compound & symmetry & system & theory & remark & result & experimental value \\
\hline
CsCr5S8 & C2/m & - & vdW-DF-cx & not the ground state & largest spin moment on one atom 3.079 μB & - \\
Mg2VO3 & Immm & - & r²SCAN & - & largest spin moment on one atom 2.283 μB & - \\
Y$_{6}$MoO$_{12}$ & No. 148 & Hf at the Y position, 1/12 substitution & mTASK & doubtful: differences from other cells or methods may come from unequal k-meshes, smearings or other settings & largest spin moment on one atom 0.923 μB & - \\
ScCrO3 & Pnma & (001) surface, 5.0 Å film & HSE & not the ground state & largest spin moment on one atom 2.514 μB & - \\
4Hc-tantalum diselenide & No. 186 & Cr at the Ta position (site 1 of 2), 1/12 substitution & HISS & - & largest spin moment on one atom 3.184 μB & - \\
HfMoO$_{4}$ & No. 141 & (110) surface, slab thickness = 5.3 Å & N12 & - & largest spin moment on one atom 1.693 μB & - \\
PdNiF$_{6}$ & No. 148 & - & HSE & - & largest spin moment on one atom 1.771 μB & - \\
CrAsSe & No. 198 & (001) surface, slab thickness = 12.1 Å & r²SCAN & - & largest spin moment on one atom 3.165 μB & - \\
MgMnBi2S4Br2 & C2/m & - & GGA-PBEsol & not the ground state & largest spin moment on one atom 4.230 μB & - \\
V$_{2}$OF$_{4}$ & No. 2 & - & BEEF-vdW & - & largest spin moment on one atom 1.960 μB & - \\
LiCaUF8 & I-4 & - & SOGGA & - & largest spin moment on one atom 1.015 μB & - \\
Sr$_{3}$Cr$_{2}$O$_{8}$ & No. 5 & - & N12 & - & largest spin moment on one atom 0.864 μB & - \\
ZrVO$_{4}$ & No. 13 & - & N12 & - & largest spin moment on one atom 0.929 μB & - \\
rutile vanadium dioxide & - & (110) surface, slab thickness = 12.8 Å & HSE & - & largest spin moment on one atom 0.900 μB & - \\
ilmenite-type sodium manganese trichloride & - & - & DFT-LDA & - & largest spin moment on one atom 4.595 μB & - \\
cubic calcium metasilicate perovskite & No. 221 & Mo at the Si position, 1/8 substitution & GGA-PBEsol & doubtful: differences from other cells or methods may come from unequal k-meshes, smearings or other settings & largest spin moment on one atom 1.071 μB & - \\
CaMnIrO4 & P2/m & - & HSE & - & largest spin moment on one atom 3.513 μB & - \\
MgCr$_{5}$Se$_{8}$ & No. 119 & - & HSEsol & - & largest spin moment on one atom 3.586 μB & - \\
HfTiBr$_{5}$I & No. 8 & - & HSE12s & - & largest spin moment on one atom 1.575 μB & - \\
In2V2O7 & C2/m & (110) surface, 5.1 Å film & GGA-PBEsol & - & largest spin moment on one atom 0.000 μB & - \\
InCdTiCl$_{6}$ & No. 149 & (11$\bar{2}$0) surface, slab thickness = 6.6 Å & HSE & - & largest spin moment on one atom 0.832 μB & - \\
MnO$_{2}$ (manganese dioxide) & No. 227 & (001) surface, slab thickness = 8.0 Å & HSE & not the ground state & largest spin moment on one atom 2.772 μB & - \\
KAgReBr$_{3}$Cl$_{3}$ & No. 1 & - & r²SCAN & - & largest spin moment on one atom 2.475 μB; energy of mixing from KAgReCl6 and KAgReBr6 in the P312 structure -2.252 meV/atom & - \\
full-Heusler Ba$_{2}$AuSb & - & neutral Au antisite on the Sb site, cell size N$_{atoms}$ = 32 & r²SCAN & - & largest spin moment on one atom 0.237 μB & - \\
BaCo$_{2}$F$_{6}$ & No. 162 & (11$\bar{2}$0) surface, slab thickness = 5.3 Å & r²SCAN & - & largest spin moment on one atom 2.595 μB & - \\
SrLa$_{2}$O$_{4}$ & No. 227 & P at the O position, 1/16 substitution & HSE & doubtful: two programs disagree under PBEsol & largest spin moment on one atom 0.593 μB & - \\
LiMnF$_{4}$ & No. 14 & (010) surface, slab thickness = 4.6 Å & HSEsol & - & largest spin moment on one atom 3.400 μB & - \\
VSn$_{3}$S$_{3}$Se$_{5}$ & No. 6 & isolated sheet, 2 ML & HSEsol & - & largest spin moment on one atom 1.209 μB & - \\
AgCoCl$_{3}$ & No. 36 & isolated sheet, 1L nanosheet & EV93 & not the ground state & largest spin moment on one atom 2.520 μB & - \\
clinopyroxene cobalt metagermanate & - & - & r²SCAN & - & largest spin moment on one atom 2.652 μB & ordered moment = 2.86 μB (single crystal, for Co, 3 K, single-crystal neutron diffraction) \\
Ga$_{6}$Al$_{2}$NP$_{7}$ & No. 8 & neutral vacancy on the Al sublattice (site 2 of 2), cell size N$_{atoms}$ = 48 & r²SCAN+D3(BJ) & - & largest spin moment on one atom 0.387 μB & - \\
Cs2CuMnCl6 & I4/mmm & (100) surface, 10.8 Å film & GGA-PBEsol & - & largest spin moment on one atom 3.855 μB & - \\